First-principles data

## CdZnTe$_{2}$ (cadmium zinc telluride) (Cm), (010) surface, 6.6 Å thick
DFT-PBEsol results
theoretical band gap: 1.55 eV

## F$_{2}$N$_{2}$SiZr (Fdd2), (010) surface, 9.8 Å thick
HSE06@PBE results
theoretical band gap: 4.23 eV

## PbSb2O6-type calcium metaantimonate (P$\bar{3}$1m), (11$\bar{2}$0) surface, 7.9 Å thick
HSE06@PBE results
theoretical band gap: 3.43 eV
observed: bulk CaSb2O6 (P-31m): band gap 5.0 eV (powder, optical)

## NaCl-type cadmium(II) telluride, (110) surface, 6.4 Å thick
DFT-PBE results
theoretical band gap: 0.00 eV
observed: bulk CdTe (F-43m): band gap 1.45 eV (bulk)

## PdTa2S4Se2 (Cm)
r2SCAN+rVV10 results
theoretical band gap: 0.00 eV

## double perovskite Cs2AgSbCl6 (Fm-3m)
DFT-PBE results
theoretical band gap: 1.38 eV

## PbTiO$_{3}$ (lead titanium oxide) (R3m)
PBEsol0 results
remark: doubtful: the step to a band edge, which was taken from another method's bands, may not hold here
theoretical band gap: 4.60 eV

## GeNiPtSi (Pmm2), (110) surface, 9.5 Å thick
DFT-PBEsol results
theoretical band gap: 0.00 eV

## LN-type zinc metatitanate, (11$\bar{2}$0) surface, 10.3 Å thick
DFT-PBE results
theoretical band gap: 2.16 eV
observed: bulk ZnTiO3 (R-3): band gap 3.1 eV

## WC-type tantalum(IV) carbide, (11$\bar{2}$0) surface, 6.0 Å thick
DFT (LDA) results
theoretical band gap: 0.00 eV

## 2H-carborundum (P6$_{3}$mc), (11$\bar{2}$0) surface, slab thickness 6.2 Å, H-passivated
HSE06@PBE results
theoretical band gap: 4.43 eV
observed: bulk SiC (2H, P63mc): band gap 3.3 eV (298 K, indirect, approximate)

## Al$_{3}$NP$_{2}$ (P3m1), (11$\bar{2}$0) surface, 7.2 Å thick
DFT-HSE06 results
theoretical band gap: 2.33 eV

## Sc$_{4}$AlN$_{5}$ (scandium aluminum nitride) (Immm), (010) surface, 4.4 Å thick
HSE03 results
theoretical band gap: 1.69 eV

## NaHg$_{2}$ intermetallic, slab cut parallel to the (10$\bar{1}$0) plane, ≈14-Å-thick layer
revPBE results
theoretical band gap: 0.00 eV

## HfVO$_{4}$ (hafnium vanadium oxide) (Cmmm)
DFT-PBE results
theoretical band gap: 0.00 eV

## Na6AgAuO2 (Fm-3m)
HSE06@PBE results
theoretical band gap: 1.21 eV

## orthorhombic tridymite (silicon(IV) oxide) (C222$_{1}$)
DFT-PBE results
theoretical band gap: 5.47 eV
observed: SiO2 (hexagonal, P3121): band gap 8.9 eV (direct)

## As$_{2}$Ga$_{3}$P (I$\bar{4}$m2), (100) surface, 10.0 Å thick
DFT-PBE results
theoretical band gap: 0.86 eV

## As$_{2}$S$_{3}$ (diarsenic trisulfide) (P$\bar{1}$), nanosheet, 2L
DFT (LDA) results
theoretical band gap: 1.83 eV
observed: bulk As2S3 (amorphous): optical gap 2.34 eV (optical absorption)

## AsScSe$_{2}$Te (R3m)
DFT (LDA) results
theoretical band gap: 0.28 eV

## Li$_{2}$Au$_{3}$Sn intermetallic (C2/m), (010) surface, 4.2 Å thick
DFT-PBE results
theoretical band gap: 0.00 eV

## FeCoAs2 (Pmn21), (010) surface, 10.4 Å film
DFT-PBEsol results
remark: doubtful
theoretical band gap: 0.00 eV

## Ca$_{2}$PbO$_{4}$ (dicalcium lead tetraoxide) (Pbam)
HSE06@PBE results
theoretical band gap: 2.57 eV
observed: optical gap 2.94 eV (from a Tauc plot, at an unstated temperature, by diffuse reflectance, on a powder)

## LiN$_{3}$Si$_{2}$ (Cmc2$_{1}$)
DFT-HSE06 results
theoretical band gap: 6.54 eV
observed: optical gap 6.4 eV (the energy of exciton creation, at an unstated temperature, by diffuse reflectance)